{"compound": "In₄NAs₃", "space_group": "Amm2, No. 38", "method": "r2SCAN", "remark": "without LO-TO splitting", "highest-frequency Γ mode without LO–TO splitting [cm^-1]": 439}
{"compound": "YTiB₄", "space_group": "P6/mmm, No. 191", "method": "HSE06", "remark": "without LO-TO splitting", "highest-frequency Γ mode without LO–TO splitting [cm^-1]": 824}
{"compound": "Ba₂ZnAl", "space_group": "P4/mmm, No. 123", "method": "PET-OMat-S (machine-learned potential)", "remark": "without LO-TO splitting", "highest-frequency Γ mode without LO–TO splitting [cm^-1]": 155}
{"compound": "Mg₅SSeTe₃", "space_group": "R3m, No. 160", "method": "r2SCAN", "remark": "without LO-TO splitting", "highest-frequency Γ mode without LO–TO splitting [cm^-1]": 370}
{"compound": "strontium carbonate (SrCO₃)", "space_group": "R3m, No. 160", "method": "HSE12s", "remark": "without LO-TO splitting", "highest-frequency Γ mode without LO–TO splitting [cm^-1]": 1525, "observed": "SrCO3 (Pnma): highest zone-centre phonon = 1546 cm⁻¹ (298 K, Raman spectroscopy)"}
{"compound": "Ta₂W₂Cu", "space_group": "C2/m, No. 12", "system": "using the Ta₂W₂Mo cell parameters", "method": "PBEsol", "remark": "without LO-TO splitting", "highest-frequency Γ mode without LO–TO splitting [cm^-1]": 181}
{"compound": "Hf2N", "space_group": "Pnnm", "method": "HSE06", "remark": "without LO-TO splitting", "highest-frequency Γ mode without LO–TO splitting [cm^-1]": 567}
{"compound": "germanium disulphide (GeS₂)", "space_group": "I4̄2d, No. 122", "system": "under biaxial strain of +1.2% in the (110) plane", "method": "r2SCAN", "remark": "without LO-TO splitting", "highest-frequency Γ mode without LO–TO splitting [cm^-1]": 401}